First-principles data

TaNbAsP [#8]; DFT-r2SCAN; energy of formation -0.88 eV per atom
MnZnS2 [P3m1], (11-20) surface, 3.8 Å film; DFT-HSE06 (remark: not the ground state); largest spin moment on one atom 4.476 μB
PZT 50/50 [#44]; mBJ; mean electron mass 1.17 electron masses
PtAu [#123], (110) facet, 12.1-Å-thick slab; DFT-PBE; surface energy 1.33 J/m²
VS2 [P-3m1], sheet, 1 layer; DFT (LDA); work function 5.72 eV
rhombohedral antimony triselenide; r²SCAN+D3(BJ); volume 27.0 Å³ per atom [expt.: Sb2Se3 (Pnma): volume = 27.09 Å³/atom (diffraction)]
wurtzite CdTe [P63mc], (10-10) surface, 4.0 Å film; PBE0@PBE; theoretical band gap 3.15 eV [expt.: CdTe (P63mc): band gap = 1.47 eV (film, UV-Vis absorption)]
BiSbSe3 [#160]; r²SCAN+D3(BJ) (remark: doubtful: it includes the strain energy of another functional's geometry); energy of formation -0.35 eV per atom
Ge2PBr, 2D slab; DFT-PBEsol; ionization potential 5.51 eV
TaWS4 [P-3m1]; DFT-r2SCAN; density of states within about 0.4 eV of the Fermi level 0.317 states/eV per atom
MnW3Co2Ni2 [#42]; DFT-PBEsol; theoretical band gap 0.00 eV
ordered GeSe0.5Te0.5 [#8], (010) facet, 6.1-Å-thick slab; DFT-PBEsol; surface energy 0.45 J/m²